According to PET-OMAD-S (machine-learned potential), bismuth trifluoride (BiF3) (Pnma) (biaxially strained by -3% in the (001) plane) has a volume of 14 Å³ per atom. As measured, unstrained BiF3 (Fm-3m) has a volume of 12.10 Å³/atom (295 K, diffraction).
According to PBE+D3(BJ), Ga1 Ge1 S8 Sb3 Sn1 (Pm) has a volume of 24 Å³ per atom.
According to PET-OMat-S+D3(BJ) (machine-learned potential), Cu2WS2Se2 (Fmm2) (+1.6% uniaxial strain along [010]) has a volume of 22 Å³ per atom.
According to r2SCAN+D3(BJ), Bi2Sb4Te9 (P-3m1) (-4.5% biaxial strain in the (0001) plane) has a volume of 32 Å³ per atom.
At the DFT-PBEsol level, Nb1 O8 Ti2 W1 (Cm) shows a volume of 12 Å³ per atom.
According to DFT-PBEsol, Ta1 W1 (Cmmm) has a volume of 17 Å³ per atom.
According to CHGNet 0.3.0 (machine-learned potential), ordered W0.5Mo0.5 (Cmmm) (biaxially strained by +2.4% in the (100) plane) has a volume of 16 Å³ per atom.
According to MACE-MPA-0+D3(BJ) (machine-learned potential), Ga3Al5As8 (P3m1) (P3m1 order with 38% unlike pairs) has a volume of 23 Å³ per atom.
At the DFT-PBE level, C3 Hf2 Ta1 (P-3m1) shows a volume of 12 Å³ per atom.
At the PET-MAD-S 1.6 (machine-learned potential) level, Al1 Ca1 Li1 P2 (Pmmm) (biaxially strained by -1.5% in the (001) plane) shows a volume of 23 Å³ per atom.
At the PET-OMat-S (machine-learned potential) level, Eu1 Ga1 O3 (C2/m) (under uniaxial strain of -1.6% in the [100] direction) shows a volume of 14 Å³ per atom.
According to MACE-MPA-0 (machine-learned potential), FeSb3 (Im-3) (-2.4% uniaxial strain along [111]) has a volume of 24 Å³ per atom.
According to optB88-vdW, Ag1 Ba2 Sb1 (Fm-3m) (biaxially strained by -1.5% in the (001) plane) has a volume of 36 Å³ per atom.
According to DFT (LDA), gallium antimonide (GaSb) (biaxially strained by +1.6% in the (110) plane) has a volume of 28 Å³ per atom.
At the DFT-PBEsol level, Cs2PdF6 (Fm-3m) shows a volume of 20 Å³ per atom. In experiments on it, the volume is 20.25 Å³/atom (diffraction).
According to PET-OMAD-S+D3(BJ) (machine-learned potential), ordered Si2.5Ge0.5C2 (I-4) (biaxially strained by -1% in the (001) plane) has a volume of 12 Å³ per atom.